Computed values

## LaY3PSbBi2 [Pm]
PET-MAD-S 1.6 (machine-learned potential) results
volume: 30.1 Å^3/atom

## Co4 Hf1 Mo1 [F-43m]
PBEsol results
volume: 12.3 Å^3/atom

## Cu1 Pb1 Sb1 [P213]
mBEEF results
volume: 23.1 Å^3/atom

## hexagonal diamond silicon [P63/mmc], biaxial ε∥ = -2%, (11-20) plane
SCAN results
volume: 19.5 Å^3/atom
lab value: unstrained Si (Fd-3m): volume = 20.02 Å³/atom (298 K, diffraction)

## ordered BeSe0.25Te0.75 [P-4m2]
PBEsol results
volume: 20.8 Å^3/atom

## anti-CdI2-type tantalum hemicarbide
r2SCAN+SOC results
volume: 13.8 Å^3/atom
lab value: volume = 13.77 Å³/atom (293 K, diffraction)

## Ir3 Li1 Ti2 [P4/mmm]
HSE06 results
volume: 13.8 Å^3/atom

## ordered CdS0.2Te0.8 [R3m]
r2SCAN+rVV10 results
volume: 32.6 Å^3/atom

## Sc2V2O7 [C2/m]
PBEsol results
volume: 12.6 Å^3/atom

## Zn4Sn3GeN8 [P1]
PBEsol results
volume: 12.8 Å^3/atom

## C1 Ge3 Si2 [P3m1], biaxial ε∥ = +1.6%, (11-20) plane
PBEsol results
volume: 18.5 Å^3/atom

## H1 S2 Y1 [Pmn21]
rVV10 results
volume: 21.6 Å^3/atom

## Br1 H1 O1 Sr1 [P63mc]
r²SCAN results
volume: 20.2 Å^3/atom

## Au3 Bi1 Sb2 Sn6 [C2/m], -1.5% [001] uniaxial strain
PET-OMat-S (machine-learned potential) results
volume: 26.7 Å^3/atom

## WMoS4 [P-6m2], -3% uniaxial strain along [11-20]
r2SCAN+rVV10 results
volume: 17.7 Å^3/atom

## TiRh2Pd [P4/mmm]
PET-OMAD-S (machine-learned potential) results
volume: 13.9 Å^3/atom